Simulation summary

PBE gives Co2 Hf1 Si2 (space group I4/mmm) a c-axis resistivity–mean free path product of 8.325 10⁻¹⁶ Ω m². PBE predicts that Co1 Ge2 Ni1 (space group Pmc2$_{1}$) ((100) plane strained biaxially by +2%) has a cell volume per atom of 13.6 Å³ per atom. SevenNet-l3i5 (machine-learned potential) predicts that MgCdTi2O6 (space group R3) (+1.2% uniaxial strain along [1-100]) has a cell volume per atom of 11.4 Å³ per atom. HSE06 gives Ge1 Si5 (space group P2/m) (same cell size and shape as SnSi$_{5}$) a computed E$_{g}$ (direct) of 1.355 eV. PBE predicts that Hf5Zr2N7 (space group C2/m) (+2% biaxial strain in the (010) plane) has a cell volume per atom of 12.2 Å³ per atom. r2SCAN gives InGaAl2Se6 (space group Cm) an electron effective mass of 0.28 m0. PBEsol predicts that Al3 Ta2 (space group P4/m) has a C33 of 205.4 GPa and a C44 of 113.8 GPa. r2SCAN predicts that Cl1 O1 Sc1 (space group P4/nmm) has a cell volume per atom of 16.7 Å³ per atom. PBEsol predicts that a free-standing 2D crystal of Al2 Cl1 N1 has an ionization potential of 5.41 eV. LAK predicts that Al2 As6 In5 P1 (space group Imm2) ((001) plane strained biaxially by -1.5%) has a computed VBM–CBM gap of 1.26 eV. PBE+D3(BJ) gives Mo3 Se3 Te5 Zr1 (space group Pm) a cell volume per atom of 23.2 Å³ per atom. r2SCAN predicts that NaLiTi4O6 (space group P-3m1) has a computed VBM–CBM gap of 0.00 eV. AM05 gives Nb1 O6 Rb1 W1 (space group Imma) (same cell size and shape as CsNbWO$_{6}$) a computed E$_{g}$ (direct) of 2.943 eV. PBE gives wurtzite GaN (space group P63mc) a cell volume per atom of 11.8 Å³ per atom. Measurements on it find a volume of 11.52 Å³/atom (diffraction). r2SCAN predicts that Na3WN3 (space group Cc) (+1.5% biaxial strain in the (010) plane, other dimensions held) has a computed E$_{g}$ (direct) of 1.974 eV. PET-OMAD-S (machine-learned potential) predicts that C1 Ge3 Pb1 Si3 (space group Pmm2) has a softest optical mode frequency at q = 0 (negative if unstable) of 71.49 1/cm.